GGA-PBEsol predicts that CrRh3 (Pm-3m) (+1% biaxial strain in the (001) plane) has a V/N of 13.2 Å³/atom.
LDA gives Cr₂MoSe₄Te₂ (P3m1) (at 3 GPa) (remark: not the ground state; doubtful) a V/N of 19.6 Å³/atom.
r2SCAN+D3(BJ) predicts that PdV₂Te₆ (C2/m) has a V/N of 24.5 Å³/atom.
HSE predicts that CaMgO2 (Pmmn) has a V/N of 11.6 Å³/atom.
r²SCAN gives Li₂Sn₃GeTe₆ (C2/m) a V/N of 28.1 Å³/atom.
GGA-PBEsol gives NaCl-type InP a V/N of 20.3 Å³/atom. Experiment gives InP (F-43m) a volume of 25.41 Å³/atom (diffraction).
PET-OMat-S (machine-learned potential) gives Mn₃Cu₂Zn₃ (Immm) a V/N of 13.2 Å³/atom.
CHGNet 0.3.0 (machine-learned potential) gives Rh₃Ni (P6₃/mmc) (at 8 GPa) a V/N of 13.0 Å³/atom.
GGA-PBEsol gives NaLiRaSnSe4 (I-4) (-2.4% biaxial strain in the (001) plane) a V/N of 27.9 Å³/atom.
AM05 predicts that PbB2Se4 (I422) has a V/N of 21.8 Å³/atom.
HSE gives Cu4CdAl (C2/m) a V/N of 13.8 Å³/atom.
r2SCAN+D3(BJ) gives Br (I4/mmm) a V/N of 28.6 Å³/atom. When Br (Cmce) is measured, the volume is 32.57 Å³/atom (123 K, diffraction).